Computed values

Ba₂Bi (space group I4/mmm), Sn replacing Bi, 25% Sn by r2SCAN meta-GGA → DOS within ~0.4 eV of E_F 0.401 states/eV per atom
RhO2 (space group Pa-3), (110) surface, 3.4 Å film by PBEsol+DMFT → largest persistent d-electron local moment in the paramagnet 0.161 μ_B, largest unscreened (instantaneous) d-shell local moment 1.429 μ_B, m*/m_band 1.177
HfTiTe₄(110) surface (space group Imma), 11.0 Å film by DFT (PBEsol) → surface energy 0.45 J/m^2
SrMn2Sb2 (space group P-3m1), Te substituting for Sb, 1 in 12 by DFT (PBEsol) → ΔE_sub -0.35 eV
MgSc₂InN (space group P4/mmm), O replacing N, 1 in 8 by HSE06 hybrid DFT → ΔE_sub -2.11 eV
Ge2SbSe3 (space group P-1), neutral Sb interstitial, 36-atom cell, from the pure elements by HSE06 hybrid DFT (remark: doubtful: it includes the strain energy of another functional's geometry) → formation energy 1.26 eV
Al5P2Sb3 (space group Imm2), neutral Sb vacancy (site 1 of 2), 30-atom cell by HSE06 hybrid DFT → theoretical widest gap in the density of states around E_F 0.380 eV, theoretical occupied-unoccupied gap 0.380 eV, total magnetic moment per cell 1 μ_B, largest atomic spin magnetic moment 0.212 μ_B
wolframite-type NiMoO₄, Re replacing Ni, 1 in 4 by HSE06 hybrid DFT (remark: not the ground state) → theoretical widest gap in the density of states around E_F 0.795 eV, theoretical occupied-unoccupied gap 0.279 eV, total magnetic moment per cell 7 μ_B; vs measured: undoped NiMoO4 (P2/c): band gap 1.7 eV (polycrystal, 295 K, optical reflectance edge)
CaVO₃, (100) surface slab, about 8 Å thick by HSE06 hybrid DFT (remark: doubtful) → theoretical band-gap energy 0.76 eV
Ba₂Pd₆AlB (space group C2/m), neutral missing Pd atom, 30-atom cell by r2SCAN+rVV10 → DOS within ~0.4 eV of E_F 0.384 states/eV per atom
Ta8Pd (space group I4/mmm) by DFT (PBEsol) → DOS within ~0.2 eV of E_F 0.749 states/eV per atom, VRH shear modulus G 76.56 GPa, Young's modulus (Voigt–Reuss–Hill average) 205.0 GPa, elastic stiffness c11 301.3 GPa, elastic stiffness c12 173.8 GPa, elastic stiffness c13 167.0 GPa
dittmarite-type KH₂NiPO₅(100) surface, 5.5 Å film by DFT (PBEsol) → electron affinity χ 4.00 eV